Simulation summary

| formula | symmetry | case | theory | remark | result | expt. |
|---|---|---|---|---|---|---|
| Ag₈Al | I4/mmm | (110) biaxial strain, ε = -1.5% | GFN1-xTB (tight binding) | - | average volume per atom 18.4 Å^3/atom | - |
| ordered MoS₀.₅SeTe₀.₅ | Pm | (001) biaxial strain, ε = -1% | HSE06+D3 | - | cell length a 5.617 Å; b lattice parameter 3.252 Å; c-axis lattice parameter 6.916 Å; crystal density 6.908 g/cc; ⟨dNN⟩ 2.471 Å; smallest first-neighbour distance of selenium 2.500 Å | - |
| InAl₂P₂Sb | Cm | under uniaxial strain of -1.2% in the [100] direction | SOGGA11-X | - | calculated band gap 3.39 eV | - |
| niobium(IV) selenide | C2/m | - | HSE06+D3(BJ) | - | density of electronic states g(E) within roughly 0.4 eV on either side of the Fermi level 0.423 states/eV per atom | - |
| AgCu₃O₂ | P2 | - | PBEsol+D3 | doubtful: it includes the strain energy of another functional's geometry | ΔEf -0.28 eV per atom | - |
| La2ZnCd | Pmm2 | - | r²SCAN+rVV10 | - | density of electronic states g(E) within roughly 0.2 eV on either side of the Fermi level 0.869 states/eV per atom; Fermi-surface average of vF 3.141 10⁵ m/s | - |
| L12-ordered CoPt₃ | - | - | PET-OMat-S (machine-learned potential) | - | min. optical phonon freq. at Γ (imag. as negative) 106.1 cm⁻¹ | - |
| HfIr₄Al₃ | P4/mmm | - | r2SCAN | - | density of electronic states g(E) within roughly 0.2 eV on either side of the Fermi level 0.229 states/eV per atom | - |
| Cd₃Zn₄Te₇ | R3m | - | HSE06 | - | calculated band gap 1.66 eV | - |
| AlBAs2 | P-4m2 | -1% biaxial strain in the (100) plane | r2SCAN | - | strain energy 2.725 meV atom⁻¹; mean in-plane normal stress in the tension-positive convention -2.426 GPa | - |
| YHf₂Rh₃ | P4/mmm | - | LDA | - | ΔEf -0.86 eV per atom | - |
| Zr₄GaC₂S | P6̄m2 | - | PBEsol | - | average volume per atom 15.8 Å^3/atom | - |
| LiTiPtAl | F4̄3m | lattice fixed to that of LiTiPtIn | HSEsol | - | calculated lowest direct band-gap energy E_dir 1.923 eV | - |
| dilithium oxide | Fm3̄m | under uniaxial strain of +1.5% in the [001] direction | PBEsol | - | static k value 7.6 | Li2O (Fm-3m): static permittivity = 8.06 (by infrared reflectivity, on a single crystal) |
| PtS | P42/mmc | -3% biaxial strain in the (100) plane | r2SCAN | without LO-TO splitting | maximum zone-center phonon frequency (no LO-TO splitting) 511 cm⁻¹ | - |
| ZrIrCoAl | F4̄3m | - | SCAN | - | calculated band gap 0.00 eV | - |
| In2SeCl4 | I4/mmm | - | HSE06 | - | average volume per atom 32.6 Å^3/atom | - |
| CaNbP | P4/nmm | - | PET-MAD-S 1.6 (machine-learned potential) | without LO-TO splitting | maximum zone-center phonon frequency (no LO-TO splitting) 315 cm⁻¹ | - |
| tin(IV) oxide | Ibam | pressure: 6 GPa | HSE06+D3 | - | average volume per atom 13.1 Å^3/atom | SnO2 (P42/mnm) at ambient pressure: volume = 11.92 Å³/atom (diffraction) |
| NiAs-type MgS | P63/mmc | - | HSE06 | - | calculated band gap 4.45 eV | - |
| ordered Cd₀.₁₂₅Zn₀.₈₇₅S | P3m1 | - | r²SCAN+D3(BJ) | - | average volume per atom 19.9 Å^3/atom | - |
| Ru₂PdPtO₈ | Immm | - | optB86b-vdW | doubtful: it includes the strain energy of another functional's geometry | formation energy referenced to the Cmmm phases of RuPdO₄ and RuPtO₄ -2.747 meV atom⁻¹ | - |
| Ca₆NiPd₂In₃ | Cmmm | - | PET-OMat-S (machine-learned potential) | doubtful: it relaxed to a cell whose proportions differ from the given one's by over 8% | compression modulus 41 GPa | - |
| CdRhNiIn | F4̄3m | - | LDA | - | average volume per atom 15.1 Å^3/atom | - |